Task: estimate the DFT-PBEsol result for Hf2MoWO10 (No. 6) (-0.5% biaxial strain in the (001) plane).
Answer: volume per atom 12.6 Å³/atom

Q: What does SevenNet-l3i5 (machine-learned potential) give for VW3 (No. 71) (-1.6% biaxial strain in the (010) plane)?
A: The E_strain is 8.316 meV/atom and the ⟨σ∥⟩ (tension positive) is -5.472 GPa.

Q: What does DFT-PBEsol give for MnFeHfGa2 (I-4m2) (on the lattice of MnFeHfSi2) (remark: doubtful)?
A: The magnetocrystalline anisotropy energy (MAE, easy axis positive) is 0.247 meV/atom.

Task: estimate the PET-OMat-S (machine-learned potential) result for PdNiSn6 (No. 2).
Answer: E_f -0.13 eV atom⁻¹

Q: What does DFT (r2SCAN) give for TiNbMo3Al3 (No. 25)?
A: The mass density is 6.729 g/cc, the mean nearest-neighbour (NN) spacing is 2.704 Å, the lattice constant a is 3.381 Å, the b is 4.277 Å, the lattice constant c is 8.696 Å and the average Mo-site bond length (14 nearest neighbors) is 2.924 Å.

Task: estimate the r2SCAN+D3(BJ) result for LuOBiS2 (No. 129).
Answer: calculated VBM–CBM gap 0.91 eV

Task: estimate the DFT (r2SCAN) result for double perovskite Ba2YSbO6 (+2.25% shear strain between [110] and [001]) (remark: doubtful).
Answer: directionally averaged hole effective mass (harmonic mean) 1.372 m0

Q: What does DFT (LDA) give for Co2NiGa (No. 123) (spins 90° spiral)?
A: The DOS within ~0.4 eV of EF is 1.470 states/eV per atom, the largest local magnetic moment (spin contribution) is 0.950 μB and the E − E(parallel-spin start) is 28.47 meV per Co atom.

Q: What does DFT-PBEsol give for TaW2C2 (No. 166)?
A: The calculated VBM–CBM gap is 0.00 eV.

Task: estimate the r2SCAN+rVV10 result for PtPd5As (No. 123) (+1.5% biaxial strain in the (001) plane, other dimensions held).
Answer: DOS within ~0.2 eV of EF 0.649 states/eV per atom

Q: What does hybrid DFT (HSE06) give for HfFe4Pd (F-43m)?
A: The E_f is -0.18 eV atom⁻¹.

Q: What does DFT (r2SCAN) give for Ti3Nb2V2N7 (No. 160) (+1.5% biaxial strain in the (0001) plane)?
A: The volume per atom is 9.8 Å³/atom.

Task: estimate the DFT-PBEsol result for NaInAs (No. 12) (-1% biaxial strain in the (001) plane).
Answer: lattice constant a 10.77 Å, b 4.072 Å, lattice constant c 7.690 Å, mass density 4.818 g/cc, mean nearest-neighbour (NN) spacing 2.796 Å and shortest In–X distance (X in the first shell) 2.696 Å

Task: estimate the DFT (r2SCAN) result for D019 Fe3Ge (P63/mmc) (+2.4% uniaxial strain along [0001]).
Answer: volume per atom 12.4 Å³/atom
When unstrained Fe3Ge (P63/mmc) is measured, the volume is 12.21 Å³/atom (diffraction).

Q: What does SCAN give for Fe2Ru9Au (No. 123) (remark: doubtful)?
A: The net spin moment is 0.07 Bohr magnetons per atom.

Q: What does DFT (r2SCAN) give for KV2Br6 (P-31m) (spins alternating (11-20) planes) (remark: doubtful: the gap is so narrow that the bands may be crossed or inverted)?
A: The calculated VBM–CBM gap is 0.05 eV.

Task: estimate the HSE06+D3(BJ) result for C12H12CrO6 (No. 146) (at 1.5 GPa) (remark: without LO-TO splitting).
Answer: ω_max(Γ) 3365 1/cm

Task: estimate the LAK result for MgHfNi4 (F-43m) (-3.6% biaxial strain in the (001) plane).
Answer: DOS within ~0.2 eV of EF 0.630 states/eV per atom

Q: What does PET-OMAD-S (machine-learned potential) give for Cu2Sc4AsPSe4 (C222) (remark: without LO-TO splitting)?
A: The ω_max(Γ) is 338 1/cm.

Task: estimate the DFT-PBEsol result for Ce3Co2Zn2 (No. 12) (on the lattice of La3Co2Zn2).
Answer: spin polarization P close to the Fermi level 23.35 % and largest local magnetic moment (spin contribution) 0.495 μB

Task: estimate the RPA@PBEsol result for Mn2CoAl2B2 (No. 65) (remark: doubtful: it includes the strain energy of another functional's geometry).
Answer: E_f -0.45 eV atom⁻¹

Task: estimate the DFT (LDA) result for V5CoSi2 (No. 115).
Answer: DOS within ~0.2 eV of EF 0.793 states/eV per atom

Task: estimate the DFT-PBEsol result for Ni7Ag (No. 225).
Answer: DOS within ~0.2 eV of EF 1.518 states/eV per atom, spin polarization P close to the Fermi level -77.20 %, Hill shear modulus 88.71 GPa, E_VRH 233.1 GPa, elastic stiffness c11 275.6 GPa and elastic stiffness c12 174.8 GPa

Q: What does TM give for Zr3S5Te (No. 156) (remark: doubtful: it includes the strain energy of another functional's geometry)?
A: The E_f is -1.53 eV atom⁻¹.